Computed values

At the r2SCAN meta-GGA level, Lu₂GdH₃O₃ (space group Pnma, no. 62) shows a maximum local moment m_max of 6.84 Bohr magnetons, a μ_0M_s of 0.00 T and an energy change from FM to the most stable non-FM ordering of -1 meV per magnetic atom.

At the r2SCAN meta-GGA level, Al₅Cu₂Mn₉ (space group R-3m, no. 166) shows a maximum local moment m_max of 3.70 Bohr magnetons, a μ_0M_s of 0.46 T, a magnitude of the spin polarisation P at the Fermi energy of 40 % and an energy change from FM to the most stable non-FM ordering of -114 meV per magnetic atom.

At the r2SCAN meta-GGA level, Ba2GdTaO6 (space group I4/m) (remark: the magnetic order is undecided) shows a maximum local moment m_max of 6.84 Bohr magnetons, a μ_0M_s of 0.53 T and an energy change from FM to the most stable non-FM ordering of 0.0 meV per magnetic atom.

According to r2SCAN+U, clinopyroxene CoCaSi₂O₆ has a maximum local moment m_max of 2.63 Bohr magnetons, a μ_0M_s of 0.00 T and an energy change from FM to the most stable non-FM ordering of -2 meV per magnetic atom. Measurements on it find an ordered moment of 3.3 μB (for Co, give or take 0.15, by neutron diffraction, on a powder).

At the r2SCAN+U+rVV10 level, CsNi₂SiO₇As (space group R-3, no. 148) shows a maximum local moment m_max of 1.72 Bohr magnetons, a μ_0M_s of 0.00 T and an energy change from FM to the most stable non-FM ordering of -2 meV per magnetic atom.

According to r2SCAN meta-GGA, Pt5Hg3 (space group P4/mmm) (remark: the magnetic order is undecided) has a maximum local moment m_max of 0.08 Bohr magnetons, a μ_0M_s of 0.02 T, a magnitude of the spin polarisation P at the Fermi energy of 12 % and an energy change from FM to the most stable non-FM ordering of 1 meV per magnetic atom.

According to r2SCAN+rVV10, Pd₃₇Se₆ (space group Amm2, no. 38) (remark: the magnetic order is undecided) has a maximum local moment m_max of 0.40 Bohr magnetons, a μ_0M_s of 0.13 T, a magnitude of the spin polarisation P at the Fermi energy of 47 % and an energy change from FM to the most stable non-FM ordering of 0.0 meV per magnetic atom.

According to r2SCAN+rVV10, scandium monotelluride (ScTe) (space group P4₂/mcm, no. 132) has a maximum local moment m_max of 0.25 Bohr magnetons, a μ_0M_s of 0.00 T, a magnitude of the spin polarisation P at the Fermi energy of 0.00 % and an energy change from FM to the most stable non-FM ordering of -8 meV per magnetic atom.